Calculated properties

Task: estimate the MACE-MPA-0 (machine-learned potential) result for orthorhombic Ta₂O₅ (Cmmm).
Answer: average volume per atom 14.2 Å³/atom
When Ta2O5 (Pmmm) is measured, the volume is 12.73 Å³/atom (diffraction).